Compound	Symmetry	Theory	Cell volume per atom [Å^3/atom]	measured
BaPdAs	P2$_1$3	r2SCAN+rVV10	25.6	-
TaNbO5	I4/mmm	r2SCAN	14.2	-
LaPaN$_2$Se	P4mm	r2SCAN	22.1	-
Li$_2$PtGe	F-43m	r2SCAN	13.6	-
BiInTe3	R-3m	r2SCAN+rVV10	33.2	-
Na$_4$PdF$_2$	I4/mmm	r2SCAN	16.3	-
Li$_4$(BH$_4$)Cl$_3$	Cc	r2SCAN	14.3	-
LaPdIn$_2$	Cmcm	r2SCAN	23.9	volume 23.24 Å³/atom (diffraction)
Na$_2$TmTl$_5$	P4/mmm	r2SCAN	26.7	-
MgTiRuSn	F-43m	r2SCAN	16.5	-
BaRhSi	Pnma	r2SCAN	27.6	-
LiBeF3	C2/c	r2SCAN+rVV10	8.8	-